Computed values

At the SCAN level, Nb3Se5Cl7 (P21/m) shows a ΔH_f of -1.20 eV atom⁻¹. According to r²SCAN0, CsYHgSe3 (Cmcm) has a theoretical electronic band gap of 3.27 eV. In the lab, it shows a band gap of 2.54 eV (single crystal, (001) face, single-crystal optical absorption). According to SCAN, Ta4AlC3 (P63/mmc) has an elastic stiffness coefficient c33 of 434 GPa, an elastic stiffness coefficient c44 of 146 GPa and an elastic stiffness coefficient c66 of 170 GPa. According to r²SCAN+D4, half-Heusler LuPtBi (F-43m) has a V/N of 24.0 Å3/atom. According to optB86b-vdW, skutterudite PrRu4P12 has a V/N of 15.6 Å3/atom. At the DFT (PBEsol) level, spinel MnCr2S4 (Fd-3m) shows a Mn spin moment of 3.67 μB and a Cr spin moment of 2.42 μB. Experimentally, MnCr2S4 (Fd-3m) has an ordered moment of 4.7 μB (powder, for Mn, 4.2 K, neutron diffraction) and an ordered moment of 3 μB (powder, for Cr, 4.2 K, neutron diffraction). At the GLLB-SC level, Cd4P2I3 (Pbca) (on the r2SCAN+rVV10 structure) shows a theoretical direct band gap of 2.68 eV. At the B3LYP level, tetragonal LaOCl shows a theoretical direct band gap of 6.17 eV. According to HSE06+D3, PbO (P4/nmm) has a ΔH_f of -1.05 eV atom⁻¹. Experiment gives PbO (P4/nmm) a formation enthalpy of -219 kJ/mol, or -1.135 eV/atom (litharge (red), 298.15 K). According to PBE0, galenobismutite (PbBi2S4) (remark: it relaxed far from the starting structure) has a ΔH_f of -0.42 eV atom⁻¹. According to rVV10, wurtzite GaN (P63mc) has a ΔH_f of -0.49 eV atom⁻¹. Experiment gives GaN (P63mc) a formation enthalpy of -100 kJ/mol. At the HSE06+D3 level, hcp Zr shows an elastic stiffness coefficient c33 of 197 GPa, an elastic stiffness coefficient c44 of 45.4 GPa and an elastic stiffness coefficient c66 of 58.9 GPa. As measured, it has a C33 of 165.17 GPa (α (hcp), single crystal, 298 K, adiabatic), a C44 of 32.07 GPa (α, hcp, single crystal, 292.85 K, adiabatic) and a C66 of 35.3 GPa (α, single crystal, 298 K). At the BLYP level, Ti3SiC2 (P63/mmc) shows a lattice parameter a of 3.118 angstrom and a unit-cell parameter c of 17.864 angstrom. As measured, it has a = 3.067, c = 17.671 Å (312 MAX phase). At the PBE0 level, La4FeSb2S10 (Pbcm) shows a V/N of 22.6 Å3/atom. In experiments on it, the volume is 22.43 Å³/atom (293 K, diffraction). At the vdW-DF2 level, hexagonal La2O3 (P-3m1) shows a V/N of 17.6 Å3/atom. Measurements on La2O3 (Ia-3) find a volume of 18.62 Å³/atom (diffraction). At the optB86b-vdW level, AlB2-type ScB2 (P6/mmm) shows a ΔH_f of -0.91 eV atom⁻¹. As measured, ScB2 (P6/mmm) has a formation enthalpy of -307 kJ/mol, or -1.061 eV/atom (AlB2 type, solution calorimetry). According to DFT (LDA), BaAg2SnS4 (I222) has a V/N of 23.3 Å3/atom. When BaAg2SnS4 (I222) is measured, the volume is 24.78 Å³/atom (diffraction). According to optB86b-vdW, FeI2 (P-3m1) (remark: in its own antiferromagnetic order) has a net magnetization of 0.00 μ_B/atom. According to revPBE+D3, Zr2InC MAX phase (P63/mmc) has an orientation-averaged shear modulus G of 92.8 GPa, a Young's modulus (isotropic average) of 225 GPa, an aggregate Poisson's ratio of 0.214, an elastic stiffness coefficient c11 of 269 GPa, an elastic stiffness coefficient c12 of 66.7 GPa and an elastic stiffness coefficient c13 of 66.5 GPa. At the optB88-vdW level, Li2MoO4 (R-3) shows a lattice parameter a of 14.364 angstrom and a unit-cell parameter c of 9.590 angstrom. Measurements on it find a = 14.24 Å. According to r²SCANh, rhombohedral SbI3 has a lattice parameter a of 7.618 angstrom and a unit-cell parameter c of 21.565 angstrom. Measurements on it find a = 7.485, c = 20.93 Å (trigonal (red), AsI3 type, 298 K, X-ray powder diffraction). According to rev-vdW-DF2, Ba2YInTe5 (Cmc21) has a V/N of 36.0 Å3/atom. Experiment gives it a volume of 35.49 Å³/atom (153 K, diffraction). According to HSEsol, ZrGeO4 (I41/a) has a theoretical direct band gap of 6.02 eV. According to RPBE, cubic perovskite RbCaF3 has a compression modulus of 40 GPa. Experimentally, it has a bulk modulus of 50.33 GPa (perovskite, 298 K, adiabatic, ultrasonic pulse). According to AM05, BaFeSi4O10 (P4/ncc) has a lattice parameter a of 7.529 angstrom and a unit-cell parameter c of 16.350 angstrom. Experimentally, it has a = 7.52, c = 16.08 Å. At the vdW-DF2 level, AlB2-type UB2 shows a ΔH_f of -0.52 eV atom⁻¹. In the lab, it shows a formation enthalpy of -164.43 kJ/mol (298 K). According to PBE0, GaBr3 (P21/c) has a lattice parameter a of 9.487 angstrom, a b-axis length of 6.343 angstrom, a unit-cell parameter c of 11.973 angstrom and a beta of 108.36 °. According to HSE06+D3, Tl3AsSe3 (R3m) has a lattice parameter a of 9.728 angstrom and a unit-cell parameter c of 7.024 angstrom. Experimentally, it has a = 9.8, c = 7.08 Å. At the DFT (r2SCAN) level, hexagonal Ti5Si3 shows an orientation-averaged shear modulus G of 103 GPa, a Young's modulus (isotropic average) of 250 GPa, an aggregate Poisson's ratio of 0.218, an elastic stiffness coefficient c11 of 301 GPa, an elastic stiffness coefficient c12 of 116 GPa and an elastic stiffness coefficient c13 of 54.6 GPa. In experiments on it, the shear modulus is 96 GPa (single crystal, Hill average of elastic constants measured by resonance), the Young's modulus is 234 GPa (single crystal, Hill average of elastic constants measured by resonance), the Poisson's ratio is 0.22 (hexagonal D88 (Mn5Si3 type), single crystal, derived from measured single-crystal elastic constants), the C11 is 285 GPa (hexagonal Ti5Si3, 298 K), the C12 is 106 GPa (single crystal, rectangular parallelepiped resonance) and the C13 is 53.4 GPa (single crystal, rectangular parallelepiped resonance). According to r²SCAN, corrected for spin-orbit coupling, KBiSe2 (R-3m) has a ΔH_f of -0.84 eV atom⁻¹. At the PBE+U level, orthoferrite SmFeO3 shows a ΔH_f of -2.74 eV atom⁻¹. In the lab, it shows a formation enthalpy of -1355 kJ/mol, or -2.809 eV/atom (298.15 K, solid-state electrochemical cells and DSC). According to BEEF-vdW, AlCl3 (C2/m) has a lattice parameter a of 6.039 angstrom, a b-axis length of 10.452 angstrom, a unit-cell parameter c of 6.422 angstrom and a beta of 108.01 °. When AlCl3 (C2/m) is measured, a = 5.914, b = 10.234, c = 6.148 Å (diffraction structure refinement, on the paper's own axes).